{"compound": "Tl2PbOsO6", "space_group": "R-3", "method": "Boltzmann transport at a constant relaxation time (r2SCAN's bands fitted to HSE06's, with spin-orbit coupling)", "complexity factor with 10²¹ holes per cm³ at 600 K": 5.2}
{"compound": "orthorhombic CuLuSrTe3", "space_group": "Cmcm", "method": "HSE", "calculated band gap [eV]": 1.26}
{"compound": "layered perovskite Sr2MoO4", "space_group": "I4/mmm", "method": "r²SCAN", "formation energy [eV/atom]": -2.75}
{"compound": "tetragonal CrSi2", "space_group": "I4/mmm", "method": "GGA-PBEsol", "net magnetic moment [μB/atom]": 0.00}
{"compound": "rhombohedral AsGeK", "space_group": "R3m", "method": "evGW0 from PBE", "least direct gap by evGW0 [eV]": 0.96}
{"compound": "monoclinic H6LuO6P3", "space_group": "C2/m", "method": "r²SCAN", "formation energy [eV/atom]": -1.59}
{"compound": "orthorhombic LiNi2O4", "space_group": "Imma", "method": "r2SCAN+U", "net magnetic moment [μB/atom]": 0.14}
{"compound": "rhombohedral MgN4V3", "space_group": "R-3m", "method": "r²SCAN", "largest atomic moment [μB]": 1.11, "magnetisation [T]": 0.17, "size of the spin polarisation at Fermi level [%]": 23}
{"compound": "trigonal ordered K0.5Li0.5ZnAs", "space_group": "P-3m1", "method": "r²SCAN", "volume [Å³/atom]": 21.0}
{"compound": "hexagonal Bi2PbRh3", "space_group": "P6/mmm", "method": "r²SCAN", "formation energy [eV/atom]": -0.04}
{"compound": "rhombohedral Cd14Cu3La2", "space_group": "R-3m", "method": "a learned potential, quasi-harmonic to first order, on a structure that the potential relaxed and DFT didn't", "mean linear thermal expansion at 300 K by a learned potential [10⁻⁶/K]": 18.8, "mean Grüneisen parameter at 300 K by a learned potential": 2.12, "thermal pressure coefficient at 300 K by a learned potential [MPa/K]": 4.17, "thermal expansion along a at 300 K by a learned potential [10⁻⁶/K]": 19.1, "thermal expansion along b at 300 K by a learned potential [10⁻⁶/K]": 19.1, "thermal expansion along c at 300 K by a learned potential [10⁻⁶/K]": 18.0}
{"compound": "MoO3-II", "space_group": "P21/m", "method": "r²SCAN", "remark": "without LO-TO splitting", "highest zone-center phonon frequency [cm-1]": 1052, "lab value": "MoO3 (orthorhombic alpha, Pnma): highest zone-centre phonon 996 cm⁻¹ (300 K, micro-Raman)"}